First-principles data

formula  symmetry  case  functional  theoretical band gap E$_{g}$ [eV]  measured
α-sodium aluminate  -  -1% uniaxial deformation along [1$\bar{1}$00]  PBE0@PBE  7.20  -
Ba$_{2}$ScTaO$_{6}$  Pmm2, No. 25  biaxial ε$_{∥}$ = -3%, (010) plane  B3LYP  2.70  unstrained Ba2ScTaO6 (Fm-3m): band gap = 4.66 eV (powder, diffuse reflectance)